Ba2GaTaO6 in Fm-3m by PBE0 => computed smallest valence-to-conduction band separation at the same k-point 6.34 eV, computed band gap in the presence of spin-orbit coupling 6.25 eV, D_calc 7.91 g cm⁻³, energy relative to competing phases 4 meV/atom
Zn3BeO4 in I-42m by HSE06 hybrid DFT => computed smallest valence-to-conduction band separation at the same k-point 3.38 eV
ordered Cs0.5Li0.5AlTeS in C2/m by r²SCAN+rVV10 => computed smallest valence-to-conduction band separation at the same k-point 2.77 eV
Mg4(CN2)N2 in P2_12_12_1 by HSE06 hybrid DFT => computed smallest valence-to-conduction band separation at the same k-point 3.53 eV, D_calc 2.63 g cm⁻³, energy relative to competing phases 54 meV/atom
Cr2TiO8 in P-3m1 by r²SCAN+U+rVV10 => computed smallest valence-to-conduction band separation at the same k-point 1.92 eV
LiInZr2S6 in I4_1/amd by HSE06 hybrid DFT => computed smallest valence-to-conduction band separation at the same k-point 2.08 eV
PbTi2O6 in P-31m by HSEsol => computed smallest valence-to-conduction band separation at the same k-point 3.06 eV, computed band gap in the presence of spin-orbit coupling 2.65 eV, D_calc 6.68 g cm⁻³
BaBeSe2 in I-42d by r²SCANh => computed smallest valence-to-conduction band separation at the same k-point 2.63 eV, D_calc 5.02 g cm⁻³, energy relative to competing phases 134 meV/atom
CaGeSiO5 in C2/c by r2SCAN meta-GGA => computed smallest valence-to-conduction band separation at the same k-point 4.67 eV
AgSbO3 in Pnn2 by HSE06 hybrid DFT => computed smallest valence-to-conduction band separation at the same k-point 2.27 eV; vs experiment: AgSbO3 (Fd-3m): optical gap = 2.3 eV (at room temperature, by spectroscopic ellipsometry, on a polished pressed pellet)
Cu3Ta4O12 in C2/m by r2SCAN meta-GGA => computed smallest valence-to-conduction band separation at the same k-point 0.23 eV
Cs2Mg25H52 in C2/m by HSE06 hybrid DFT => computed smallest valence-to-conduction band separation at the same k-point 4.08 eV